DFT results

Li2TiGeO5 (P4/nmm) was studied in HSEsol, where its cell parameter a equals 6.561 Å and its lattice constant c equals 4.375 Å. Experiment gives Li2TiGeO5 (P4/nmm) a = 6.611, c = 4.437 Å (X-ray powder diffraction).

B₂CNi₂Tm (#139) was studied in MS2, where its cell parameter a equals 3.449 Å and its lattice constant c equals 10.497 Å. In experiments on it, a = 3.494, c = 10.613 Å (298 K).

intermetallic TmAu₂ (#139) was studied in r2SCAN, where its cell parameter a equals 3.670 Å and its lattice constant c equals 8.910 Å. As measured, it has a = 3.648, c = 8.9 Å (MoSi2 type).

Within vdW-DF3-opt2, Fe2Mo3O8 (P63mc) is found to have a cell parameter a of 5.785 Å and a lattice constant c of 9.821 Å. Experimentally, it has a = 5.773, c = 10.054 Å (hexagonal kamiokite, paramagnetic, 300 K, powder X-ray diffraction refinement).

claudetite (As₂O₃) was studied in optB88-vdW, where its cell parameter a equals 4.553 Å, its b equals 12.921 Å, its lattice constant c equals 6.789 Å and its lattice angle β equals 127.23 degrees. In the lab, As2O3 (P21/c) shows a = 4.546, b = 13.001 Å (X-ray diffraction, on the paper's own axes).

L12 Rh₃Ta was studied in AM05, where its cell parameter a equals 3.839 Å. In the lab, it shows a = 3.86 Å.

Within PBEsol, Ni3V2O8 (Cmce) is found to have a cell parameter a of 5.810 Å, a b of 11.316 Å and a lattice constant c of 8.123 Å. Measurements on it find a = 5.927, b = 11.377, c = 8.233 Å (orthorhombic Kagome-staircase, 300 K, Cmca setting, powder XRD, on the paper's own axes).

Within PBE, PrB6 (Pm-3m) is found to have a cell parameter a of 4.144 Å. Experimentally, it has a = 4.13 Å (cubic, X-ray diffraction).

C14 Cr₂Ti (#194) was studied in OFR2, where its cell parameter a equals 4.832 Å and its lattice constant c equals 7.772 Å. Experimentally, it has a = 4.942, c = 7.992 Å (powder XRD).

Within HSE06, 1T-PtS₂ (remark: it relaxed far from the starting structure) is found to have a cell parameter a of 3.528 Å and a lattice constant c of 6.370 Å. In experiments on it, a = 3.537 Å (CdI2 type).

strontium chromium oxide (Sr₃Cr₂O₈) (#166) was studied in r2SCAN, where its cell parameter a equals 5.558 Å and its lattice constant c equals 20.175 Å. In the lab, it shows a = 5.562, c = 20.221 Å (trigonal R-3m, single crystal, earlier single-crystal diffraction).

alpha-VIr (Cmmm) was studied in PBE, where its cell parameter a equals 5.819 Å and its b equals 6.751 Å. In the lab, it shows a = 5.791, b = 6.756, c = 2.796 Å (diffraction, on the paper's own axes).

Within AM05, Tl4CdI6 (P4/mnc) is found to have a cell parameter a of 9.244 Å and a lattice constant c of 9.767 Å. When Tl4CdI6 (P4/mnc) is measured, a = 9.232, c = 9.601 Å (293 K, diffraction).

barium neodymium zinc oxide (BaNd₂ZnO₅) (#140) was studied in PBEsol, where its cell parameter a equals 6.718 Å and its lattice constant c equals 11.497 Å. Experiment gives it a = 6.76, c = 11.546 Å (tetragonal, x-ray powder Rietveld refinement).

Within revPBE, P₂S₆Zn₂ (#12) (remark: it relaxed far from the starting structure) is found to have a cell parameter a of 6.073 Å, a b of 10.520 Å, a lattice constant c of 9.470 Å and a lattice angle β of 107.57 degrees. Experiment gives it a = 5.97 Å (on the paper's own axes).

Within optB88-vdW, alpha-CW is found to have a cell parameter a of 2.925 Å and a lattice constant c of 2.851 Å. Experiment gives it a = 2.906, c = 2.837 Å (X-ray diffraction).